With HSE06 hybrid DFT, we obtain for rhombohedral elemental antimony [R-3m] ((11-20) plane strained biaxially by -1%) a calculated E_gap of 0.00 eV. Measurements on unstrained Sb (amorphous) find a band gap of 0.1 eV. Calculations on TaTiC [P21/m] with optB88-vdW yield a calculated E_gap of 0.00 eV. With HSE06 hybrid DFT, we obtain for Ta2SrS5O [Cm] a calculated E_gap of 2.14 eV. With DFT (PBEsol), we obtain for Ti2SnC [R3m] a calculated E_gap of 0.00 eV. Calculations on Si4GeSn3 [Pmm2] (at a pressure of 1 GPa) with HSE06 hybrid DFT yield a calculated E_gap of 0.37 eV. With HSE06 hybrid DFT, we obtain for CaBaTe2 [R3m] a calculated E_gap of 2.32 eV. Calculations on ScCa2Se3 [C2/m] with HSE06 hybrid DFT yield a calculated E_gap of 0.00 eV. With DSH, we obtain for SnAg2MgS4 [P-42m] a calculated E_gap of 2.25 eV. Calculations on H2InI2Br3 [P1] with evGW0@r²SCAN yield a calculated E_gap of 5.09 eV. With HSE06 hybrid DFT, we obtain for BaFBr [Pnma] a calculated E_gap of 6.00 eV. Measurements on BaFBr (P4/nmm) find an optical gap of 7.6 eV (excitation spectrum threshold). With HISS, we obtain for Au10MoCr [C2/m] a calculated E_gap of 0.00 eV. Calculations on ZnNaLiS2 [C2/c] with DSH yield a calculated E_gap of 5.07 eV. As measured, ZnNaLiS2 (alloy, P-3m1) has a band gap of 3.41 eV (UV-Vis transmission).